First-principles data

compound  symmetry  experimental value  method  theoretical VBM–CBM gap [eV]
Ge2SeS  R3m  Ge2SeS (alloy, Pnma): band gap 1.38 eV (polarised absorption and photoreflectance)  DFT-HSE06  0.67
Li2SrGeS4  I-42m  band gap 3.75 eV (tetragonal)  DFT-HSE06  3.24